{"formula": "Ti₂Fe₂Rh₂GaAl", "sg": "P-4m2", "case": "sheared by +4.5% between the [100] and [001] axes", "xc": "r2SCAN+rVV10", "remark": "doubtful: the gap is so narrow that the bands may be crossed or inverted", "calculated bandgap energy [eV]": 0.0}
{"formula": "C5H4N2O3S2", "sg": "P-1", "xc": "HSE06+D3(BJ)", "calculated bandgap energy [eV]": 3.1}
{"formula": "ordered GeSe₀.₅Te₀.₅", "case": "two-dimensional structure, strained +0.75% along both in-plane axes", "xc": "DFT-PBEsol", "calculated bandgap energy [eV]": 0.6}
{"formula": "NiGe4", "sg": "P3121", "xc": "DFT-HSE06", "calculated bandgap energy [eV]": 0.0}
{"formula": "CoLa₂C₂", "sg": "I4/mmm", "xc": "DFT-PBEsol", "calculated bandgap energy [eV]": 0.0}
{"formula": "Mg₃Y₄Sn", "sg": "R-3m", "case": "-2.4% axial strain along [11-20] at fixed cross-section", "xc": "DFT-r2SCAN", "calculated bandgap energy [eV]": 0.0}
{"formula": "TiNbRu2Co2", "sg": "Imm2", "case": "+2.25% biaxial strain in the (010) plane", "xc": "DFT-r2SCAN", "calculated bandgap energy [eV]": 0.0}
{"formula": "Pb₃Zn₃Se₅Te", "sg": "P3m1", "xc": "DFT-HSE06", "calculated bandgap energy [eV]": 1.2}
{"formula": "InSb (indium monoantimonide)", "sg": "R3m", "case": "constrained to the BiSb lattice", "xc": "DFT-HSE06", "calculated bandgap energy [eV]": 0.0, "expt.": "unstrained InSb (sphalerite, F-43m): band gap = 0.18 eV (at Γ)"}
{"formula": "PdNi₂In", "sg": "P4/mmm", "xc": "DFT-r2SCAN", "calculated bandgap energy [eV]": 0.0}
{"formula": "Sr₂SnO₄ (distrontium stannate)", "sg": "P4₂/ncm", "xc": "vdW-DF-cx", "calculated bandgap energy [eV]": 2.8, "expt.": "Sr2SnO4 (Cmce): optical gap = 4.6 eV (roughly, at an unstated temperature, by optical absorption)"}
{"formula": "Ni2Cu2Al3", "sg": "I4mm", "case": "+2.4% biaxial strain in the (001) plane", "xc": "DFT-PBEsol", "calculated bandgap energy [eV]": 0.0}
{"formula": "pseudobrookite-type dialuminium titanium pentaoxide", "case": "+2% uniaxial deformation along [001]", "xc": "DD-r2SCANH", "calculated bandgap energy [eV]": 5.7}
{"formula": "ordered Ga₀.₄Sc₀.₆N", "sg": "C2/m", "xc": "DFT-r2SCAN", "calculated bandgap energy [eV]": 1.5}
{"formula": "AgPbI₃", "sg": "Cmcm", "xc": "HSE06@PBE", "calculated bandgap energy [eV]": 2.2}
{"formula": "Zr₃Pd", "sg": "Pm-3n", "xc": "HISS", "calculated bandgap energy [eV]": 0.0}